| Crystal | Space group | System | Functional | Remark | Result | experiment |
|---|---|---|---|---|---|---|
| TlBiTe2 | R-3m | - | BLYP | - | volume 39.7 Å³/atom | - |
| hcp zirconium | - | - | OFR2 | - | bulk modulus 96 GPa | bulk modulus = 94.5 GPa (adiabatic, ultrasonics) |
| Tl2Cd2(SO4)3 | P213 | - | r2SCAN+D4 | - | volume 14.4 Å³/atom | volume = 14.89 Å³/atom (295 K, diffraction) |
| bixbyite dysprosium(III) oxide | - | - | HSEsol | - | formation energy -3.81 eV/atom | formation enthalpy = -1863.6 kJ/mol |
| Sr2(VO)3(SeO3)5 | Pnma | - | r2SCAN+rVV10 | - | formation energy -1.88 eV/atom | - |
| tetragonal BaTiO3 | P4mm | - | DFT (PBEsol) | - | volume 12.7 Å³/atom | volume = 12.86 Å³/atom (diffraction) |
| Mn3Ta2O8 | I41/a | - | DFT (PBE) | - | spin moment of Mn 4.09 μB | - |
| disodium metasilicate | Cmc21 | - | r2SCAN0 | - | lattice constant a 10.462 Å; lattice constant b 6.032 Å; lattice constant c 4.764 Å | a = 10.43, b = 6.02, c = 4.81 Å (diffraction, on the paper's own axes) |
| NaAsS2 | P21/c | - | B3LYP | it relaxed far from the starting structure | calculated least direct gap 2.39 eV | band gap = 2.23 eV |
| AuCu3-type YPd3 | - | - | LAK | - | lattice constant a 4.196 Å | a = 4.069 Å |
| Hg3AsS4Cl | P63mc | - | revPBE+D3 | - | volume 23.4 Å³/atom | - |
| A15 Cr3Ga | - | - | OFR2 | - | lattice constant a 4.541 Å | a = 4.645 Å (Cr3Si type) |
| ThOS | P4/nmm | - | r2SCANh | - | volume 17.8 Å³/atom | volume = 17.66 Å³/atom (diffraction) |
| Ce6Si4S17 | P-1 | - | r2SCAN+D3 | - | spin moment of Ce 1.00 μB | - |
| Ba5In4Te4S7 | Imm2 | - | HSEsol | - | lattice constant a 4.353 Å; lattice constant b 38.822 Å; lattice constant c 7.316 Å | a = 4.376, b = 39.11, c = 7.345 Å (293 K, diffraction, on the paper's own axes) |
| wurtzite magnesium telluride | P63mc | r2SCAN+rVV10 optimized structure | CAM-B3LYP | - | calculated band gap 5.99 eV | band gap = 3.49 eV (β, wurtzite, direct) |
| chalcopyrite cadmium germanium diphosphide | - | structure relaxed at the r²SCAN level | G0W0@r2SCAN | - | calculated least direct gap 1.70 eV | band gap = 1.72 eV (chalcopyrite, 298 K, direct) |
| osmium sesquisilicide | Pbcn | - | PBE+D3 | - | calculated band gap 0.85 eV | band gap = 2.3 eV (Ru2Si3 type, orthorhombic, 300 K, direct) |
| MgCu2-type CePt2 | - | - | DFT (r2SCAN) | - | formation energy -1.13 eV/atom | - |
| type-I clathrate K4Si23 | - | - | vdW-DF-cx | - | longitudinal speed of sound 7.72 km/s; transverse speed of sound 4.61 km/s; Debye temperature 558 K | Debye temperature = 577 K (type-I clathrate) |
| beta-cadmium diphosphide | P43212 | - | DFT (PBEsol) | - | calculated band gap 1.37 eV | band gap = 2.02 eV (single crystal, 293 K) |
| La3Si2 | P4/mbm | - | PBE+D3 | - | formation energy -0.66 eV/atom | - |
| Ca2InNbO6 | P21/c | - | PBE0 | - | lattice constant a 5.510 Å; lattice constant b 5.708 Å; lattice constant c 9.650 Å; cell angle β 124.94 degrees | - |
| zircon-type erbium vanadate | - | - | rev-vdW-DF2 | - | lattice constant a 7.084 Å; lattice constant c 6.250 Å | a = 7.103, c = 6.305 Å (zircon) |
| Co2SiO4 | Pnma | - | RPBE | - | formation energy -1.39 eV/atom | formation enthalpy = -353 kcal/mol (single crystal, 298 K) |
| Ba6SbB3S12 | P21/c | - | r2SCAN+D3 | - | formation energy -1.67 eV/atom | - |
| chalcopyrite-type ZGP | - | structure relaxed at the r²SCAN level | r2SCANh | - | calculated band gap 1.91 eV | band gap = 2.2 eV (chalcopyrite, 0 K, direct) |
| AgBiP2Se6 | R-3 | r2SCAN+rVV10 optimized structure | G0W0@r2SCAN | - | calculated least direct gap 2.25 eV | smallest direct gap = 1.67 eV (at 20 K, by thermoreflectance, on a thin flake) |
| mercury thioindate | Fd-3m | - | r2SCAN+rVV10 | - | cohesive energy 3.27 eV per atom | - |
| potassium nonahydridorhenate(VII) | P-62m | structure relaxed at the r²SCAN level | CAM-B3LYP | - | calculated band gap 9.48 eV | - |
| triclinic copper(II) tungstate | - | structure relaxed at the r²SCAN level | CAM-B3LYP | - | calculated least direct gap 6.70 eV | - |
| mercury thiochromite | Fd-3m | structure relaxed at the r²SCAN level | LC-ωPBE | - | calculated band gap 5.60 eV | optical gap = 1.4 eV (spinel, 298 K) |